At the GGA-PBEsol level, a neutral Sb vacancy in CuSbS2 in P-1 (32-atom cell) shows a theoretical largest spacing between adjacent energy levels near the Fermi level of 0.755 eV and a theoretical energy of the lowest unoccupied state relative to the highest occupied state of 0.000 eV. Experiment gives CuSbS2 (Pnma) a band gap of 1.5 eV (direct, p-type).
At the mBJ level, an O atom occupying a N lattice site (next to 2 Al, 1 In, 1 Sc and 2 Y) in InAlScYN₄ in Cm, monoclinic (1-in-16 replacement) shows a theoretical largest spacing between adjacent energy levels near the Fermi level of 2.175 eV and a theoretical energy of the lowest unoccupied state relative to the highest occupied state of 0.000 eV.
According to r²SCAN0, Zn₇CdS₇Se in Pm, monoclinic has a theoretical largest spacing between adjacent energy levels near the Fermi level of 3.482 eV and a theoretical energy of the lowest unoccupied state relative to the highest occupied state of 3.482 eV.
According to GGA-PBEsol, a Nb atom occupying a vanadium lattice site in V₂CaO₆ in C2/m, monoclinic (1-in-6 replacement) has a theoretical largest spacing between adjacent energy levels near the Fermi level of 2.809 eV and a theoretical energy of the lowest unoccupied state relative to the highest occupied state of 2.809 eV.
According to HSE, Cd2HgSeTe2 in Cmc21 has a theoretical largest spacing between adjacent energy levels near the Fermi level of 0.960 eV and a theoretical energy of the lowest unoccupied state relative to the highest occupied state of 0.960 eV.
According to PBEsol+D3, AuLaBaTe₃ in P2₁/m, monoclinic has a theoretical largest spacing between adjacent energy levels near the Fermi level of 0.422 eV and a theoretical energy of the lowest unoccupied state relative to the highest occupied state of 0.422 eV.
According to DD-PBE0, a Mn atom occupying a Nb lattice site in fergusonite NbYO₄ in C2/c, monoclinic (1-in-4 replacement) has a theoretical largest spacing between adjacent energy levels near the Fermi level of 4.006 eV, a theoretical energy of the lowest unoccupied state relative to the highest occupied state of 4.006 eV, a total spin magnetic moment of the cell of 2 μB and a maximum site-projected spin moment of 1.674 μB. Experiment gives undoped NbYO4 (C2/c) a band gap of 4.4 eV (transmittance).
According to HSE, PdCaO₃ in Cmcm, orthorhombic has a theoretical largest spacing between adjacent energy levels near the Fermi level of 2.570 eV and a theoretical energy of the lowest unoccupied state relative to the highest occupied state of 2.570 eV.
According to DD-r²SCANH, a Cu atom occupying a Pd lattice site in PdFr₂Br₆ in Fm3̄m, cubic (1-in-4 replacement) (remark: doubtful) has a theoretical largest spacing between adjacent energy levels near the Fermi level of 1.070 eV and a total spin magnetic moment of the cell of 3 μB.
At the HISS level, NbTaO₅ in Cc, monoclinic shows a theoretical largest spacing between adjacent energy levels near the Fermi level of 5.178 eV and a theoretical energy of the lowest unoccupied state relative to the highest occupied state of 5.178 eV.
According to HSE, Cd substituting for Tl in Tl2PdCl3Br in Amm2 (1 in 8) has a theoretical largest spacing between adjacent energy levels near the Fermi level of 2.130 eV and a theoretical energy of the lowest unoccupied state relative to the highest occupied state of 0.000 eV.
According to r²SCAN+D3(BJ)-ATM, a neutral O vacancy (next to 1 Si) in Sn₂HfSiO₈ in Immm, orthorhombic (periodic cell with 24 atoms) has a theoretical largest spacing between adjacent energy levels near the Fermi level of 2.675 eV and a theoretical energy of the lowest unoccupied state relative to the highest occupied state of 2.675 eV.